In the lab, CaF2 (Fm-3m) shows a highest zone-centre phonon of 320 cm⁻¹ (fluorite, Raman spectroscopy). At the GGA-PBE level, alpha-CaF2 (remark: without LO-TO splitting) shows a top zone-centre optical mode of 306 cm^-1.
According to SevenNet-l3i5 (machine-learned potential), Cd5ZnSSe5 (Pm) has a shear modulus (VRH average) of 15.19 GPa, a Young's modulus E in the Hill approximation of 41.14 GPa, a Poisson's ratio (Voigt–Reuss–Hill average) of 0.354, a longitudinal sound velocity v_l (polycrystalline) of 3.600 km s⁻¹, a v_t (polycrystal) of 1.712 km s⁻¹ and an elastic-constant Debye temperature T_D of 188.5 K.
At the GGA-PBEsol level, a sheet of HfSnS2Se2 (+3% biaxial strain in its plane) (remark: doubtful) shows an ionisation energy of 6.26 eV.
According to SevenNet-0 (machine-learned potential), La3LuO6 (P3m1) has an average volume per atom of 15.6 Å³/atom.
As measured, InP (F-43m) has a bulk modulus of 71.1 GPa (zincblende, ultrasonic). At the GGA-PBE level, zinc blende InP shows a bulk modulus K of 61 GPa.
At the GGA-PBEsol level, monoclinic Co2PtNiSi4 (Pm) (-1% biaxial strain in the (001) plane) shows a DOS near E_F (about ±0.2 eV) of 0.248 states/eV per atom, an energy difference ΔE with respect to the unstrained lattice of 2.949 meV per atom and a mean in-plane stress (negative in compression) of -3.744 GPa.
According to GGA-PBEsol, monoclinic SnSi3C2Ge2 (Cm) (-2% uniaxial strain along [001]) has a cell parameter a of 11.95 angstrom, a b-axis length of 3.606 angstrom, a cell parameter along the c axis of 6.186 angstrom, a density of 4.698 g/cm^3, a mean nearest-neighbor separation of 2.063 angstrom and a shortest C–neighbor distance in the first coordination shell of 1.864 angstrom.
At the GGA-PBEsol level, monoclinic Co4B3 (C2/c) (+1.5% uniaxial strain along [010]) shows a maximum first-shell bond length around boron of 2.335 angstrom and a mean lateral strain ε_lat of -0.500 %.
Experiment gives unstrained Ag2Te (α, monoclinic, P21/c) a band gap of 0.1 eV. At the r²SCAN level, β-Ag2Te (+0.75% biaxial strain in the (001) plane) shows a calculated band gap E_g of 0.00 eV.
Experimentally, Hf3TaFe8 (P63/mmc) has an ordered moment of 1.02 μB (for Fe, 2 K, neutron powder diffraction). At the GGA-PBE level, Hf3TaFe8 (P3m1) shows a largest local magnetic moment (spin contribution) of 1.790 Bohr magnetons.
Experimentally, In3PAs2 (alloy, F-43m) has a band gap of 0.7 eV (0 K, transmission edge and photoluminescence). According to PBE0, trigonal In3PAs2 (P3m1) has a calculated band gap E_g of 1.29 eV.
At the GGA-PBEsol level, trigonal ScCu2GaO4 (P-3m1) shows an average volume per atom of 11.8 Å³/atom.
According to r²SCAN, hexagonal Na3Sb (+1% uniaxial strain along [1-100]) has an energy difference ΔE with respect to the unstrained lattice of 0.240 meV per atom and a uniaxial normal stress (compression negative) of 0.363 GPa.
At the GGA-PBE level, monoclinic IrPt3Si4 (Pm) (+2.4% biaxial strain in the (010) plane) shows a calculated band gap E_g of 0.00 eV.
At the GGA-PBEsol level, hexagonal WMoRu6 (P-6m2) (-1% biaxial strain in the (0001) plane) shows a DOS near E_F (about ±0.2 eV) of 0.992 states/eV per atom, an energy difference ΔE with respect to the unstrained lattice of 6.295 meV per atom and a mean in-plane stress (negative in compression) of -7.009 GPa.
At the SevenNet-l3i5+D3(BJ) (machine-learned potential) level, BaSrOS (R3m) shows a shear modulus (VRH average) of 30.76 GPa, a Young's modulus E in the Hill approximation of 78.27 GPa, an elastic stiffness coefficient c11 of 89.93 GPa, an elastic stiffness coefficient c12 of 41.72 GPa, an elastic stiffness coefficient c13 of 38.57 GPa and an elastic stiffness coefficient c33 of 97.60 GPa.